compound, symmetry, system, method, remark, result, expt.
MgZnAsCl, P3m1, "2D slab, 1L", DFT-HSE06, -, calculated band gap 0.55 eV, -
CdHg2Se3, P3m1, -, DFT-HSE06, doubtful, calculated largest eigenvalue gap in the neighborhood of the Fermi level 0.282 eV, -
Sb2S3 (diantimony trisulfide), C2/m, "Mg dopant on a Sb site (3-fold site), substituted fraction x = 1/12", r²SCAN+D3(BJ), -, energy of substitution -1.62 eV, -
K3Ta2NbO9, P4/mmm, -, HSE06@PBE, -, calculated largest eigenvalue gap in the neighborhood of the Fermi level 3.513 eV; calculated occupied-unoccupied gap 3.513 eV, -
Ga4TeSe2S, P3m1, -, PBE+D3(BJ), -, calculated largest eigenvalue gap in the neighborhood of the Fermi level 0.605 eV; calculated occupied-unoccupied gap 0.605 eV, -
TaW2 (001), Fmmm, slab thickness = 20.3 Å, EAM (force field), -, E_surf 2.52 J/m2, -
WTaSTe3, Pm, -, MACE-MPA-0 (machine-learned potential), -, volume per atom 26.6 Å³/atom, -
antifluorite dilithium selenide, -, -, DFT-PBEsol, -, unit-cell edge length a 5.978 Å; mass per unit volume 2.888 g/cm³; average distance from each atom to its closest neighbor 2.588 Å; shortest interatomic distance 2.588 Å, "a = 6.002 Å (antifluorite), density = 2.91 g/cm³"
Al3GaN4, Pm-3m, "neutral N interstitial, 32-atom cell, from the pure elements", DFT-r2SCAN, doubtful: it includes the strain energy of another functional's geometry, formation enthalpy 5.32 eV, -
3R-molybdenum(IV) selenide, R3m, "2D slab, number of layers: 4", HSE06@PBE, -, calculated min. direct gap 1.954 eV, bulk MoSe2 (P63/mmc): smallest direct gap = 1.54 eV (spectroscopic ellipsometry)
WSn3S8, R-3m, -, DFT-PBE, -, unit-cell edge length a 7.511 Å; lattice parameter c 17.87 Å, -
Li3PS4, I-42m, "(100) surface, 8.3 Å film", r²SCAN+rVV10, -, E_surf 0.65 J/m2, -
TaMo2ReS8, Pmm2, "N dopant on a S site (next to 1 Mo and 2 Ta), substituted fraction x = 1/16", PET-OMAD-S (machine-learned potential), doubtful: it includes the strain energy of another functional's geometry, energy of substitution 1.23 eV, -
NbMoAl10, P312, "neutral Nb on the Al site (site 1 of 5), supercell size: 36 atoms", rev-vdW-DF2, -, "near-Fermi-level density of states (DOS, window half-width ≈ 0.4 eV) 0.327 states/eV per atom", -
W2Ni3Si (10-10), P63/mmc, slab thickness = 4.1 Å, DFT-r2SCAN, doubtful: it includes the strain energy of another functional's geometry, E_surf 3.10 J/m2, -
In4Al2As3N3, Cm, -, DFT-PBE, -, "mass per unit volume 5.426 g/cm³; average distance from each atom to its closest neighbor 2.192 Å; unit-cell edge length a 20.07 Å; unit cell dimension b 3.903 Å; lattice parameter c 6.096 Å; ∠(a, c) of the conventional cell 90.30 °", -
orthorhombic GeS, Pnma, "sheet, 4 layers", rev-vdW-DF2, -, average distance from each atom to its closest neighbor 2.449 Å; z_max − z_min of the atomic positions 18.43 Å; average interlayer spacing 5.270 Å, -
Hf4ZrSe10, C2/m, "2D slab, number of layers: 2", PBE+D3(BJ), -, valence band maximum below the vacuum level 5.45 eV, -
ZrSe2 (zirconium(IV) selenide), Pca21, "(100)-oriented surface, slab thickness = 13.3 Å", HSE06@PBE, -, E_vac − E_CBM 2.77 eV, "ZrSe2 (P-3m1): electron affinity = 5.02 eV ((001) face, photoemission threshold minus known band gap)"
RuIr (11-20), P-6m2, slab thickness = 4.1 Å, DFT-PBEsol, -, "near-Fermi-level density of states (DOS, window half-width ≈ 0.2 eV) 1.821 states/eV per atom", -
BaPtSi3, I4mm, -, DFT-PBEsol, -, "near-Fermi-level density of states (DOS, window half-width ≈ 0.4 eV) 0.319 states/eV per atom", -
SnGeTe2 (010), Cm, slab thickness = 8.5 Å, PW91, -, E_vac − E_CBM 4.01 eV, -
Co3NiSi8, I4/mmm, -, DFT-PBE, -, unit-cell edge length a 5.366 Å; lattice parameter c 10.75 Å, -
WGeSi, Amm2, "Ga dopant on a Ge site (next to 5 Ge and 5 W), substituted fraction x = 1/8", PW91, doubtful: it includes the strain energy of another functional's geometry, energy of substitution -0.31 eV, -